Simulation summary

formula  symmetry  system  theory  remark  result  expt.
Ge3Si7  Imm2  -0.8% equibiaxial strain in (001)  GFN1-xTB (tight binding)  doubtful: the gap is so narrow that the bands may be inverted  harmonic average of the effective mass of holes over crystal directions 0.222 m0  -
InSbSe3  R3m  +0.75% equibiaxial strain in (0001)  mBJ  -  harmonic average of the effective mass of holes over crystal directions 0.635 m0  -
antifluorite Mg2Ge  -  -  r2SCAN meta-GGA  -  harmonic average of the effective mass of holes over crystal directions 0.201 m0; melting temperature 1468 K  hole mass 0.31 m_e, melting point 1388 K
LiInBr2I2  P2/m  -  PBE+D3(BJ)  doubtful  harmonic average of the effective mass of holes over crystal directions 0.854 m0  -
PI3  R-3  at 8 GPa  rev-vdW-DF2  -  harmonic average of the effective mass of holes over crystal directions 0.397 m0  -
Ag2H6SeSO10  P1  on the lattice of Na2H6SeSO10  vdW-DF-C09  doubtful  harmonic average of the effective mass of holes over crystal directions 3.479 m0  -
hexagonal InGaO3  P63/mmc  -2% equibiaxial strain in (0001)  rev-vdW-DF2  -  harmonic average of the effective mass of holes over crystal directions 1.749 m0  -
Zn4SSe2Te  Pmm2  -2% uniaxial strain along [100]  GLLB-SC  doubtful  harmonic average of the effective mass of holes over crystal directions 0.300 m0  -
magnesium zinc oxide MgZnO2  Cm  -  DFT (PBEsol)  -  harmonic average of the effective mass of holes over crystal directions 1.032 m0  -
B6N5P  R3  -  DFT (PBE)  -  harmonic average of the effective mass of holes over crystal directions 1.425 m0  -
B1 RbF  -  -3% equibiaxial strain in (110)  RPBE+D3  doubtful  harmonic average of the effective mass of holes over crystal directions 3.323 m0  -
tetragonal PbO  -  -  rev-vdW-DF2  doubtful  harmonic average of the effective mass of holes over crystal directions 2.911 m0  -
SnSiO4  Cmmm  +2% biaxial strain in the (001) plane, other dimensions held  SCAN  -  harmonic average of the effective mass of holes over crystal directions 1.453 m0  -
ZrSiN2O  Cc  -  DFT-LDA  doubtful  harmonic average of the effective mass of holes over crystal directions 1.868 m0  -
scandium gallium oxide ScGa3O6  R3  -  DFT (PBEsol)  doubtful  harmonic average of the effective mass of holes over crystal directions 2.268 m0  -
K2AuAs  Cmcm  +2% biaxial strain in the (001) plane  DFT (PBEsol)  -  harmonic average of the effective mass of holes over crystal directions 1.426 m0; E_strain 3.205 meV per atom; average in-plane stress (σ_xx + σ_yy)/2 (tensile > 0) 0.885 GPa  -
Ca2ScPO6  I4/m  -  DFT (PBEsol)  doubtful  harmonic average of the effective mass of holes over crystal directions 1.706 m0  -
Ba2As2O5  P21/c  -  DFT (PBE)  doubtful  harmonic average of the effective mass of holes over crystal directions 3.231 m0  -
Ta2O5  Cmmm  +1.6% uniaxial strain along [100]  DFT (PBE)  -  harmonic average of the effective mass of holes over crystal directions 2.138 m0  -
hafnium zirconium titanium oxide HfZr2TiO8  I-42m  +3% strain along [100], no Poisson relaxation  mBJ  -  harmonic average of the effective mass of holes over crystal directions 2.071 m0  -
AuSbSSe  R3m  at 4 GPa  DFT (PBEsol)  doubtful: the gap is so narrow that the bands may be inverted  harmonic average of the effective mass of holes over crystal directions 0.521 m0  -
strontium calcium zirconium oxide Sr2CaZr3O9  Cmmm  -  DFT-LDA  -  harmonic average of the effective mass of holes over crystal directions 1.237 m0  -
MgZnSiO4  I212121  shear strain of +1.5% between the [010] and [100] directions  PBEsol+D3  doubtful  harmonic average of the effective mass of holes over crystal directions 3.247 m0  -
scandium indium aluminum nitride Sc3InAlN5  I4mm  +2% equibiaxial strain in (110)  DFT (PBE)  -  harmonic average of the effective mass of holes over crystal directions 0.348 m0  -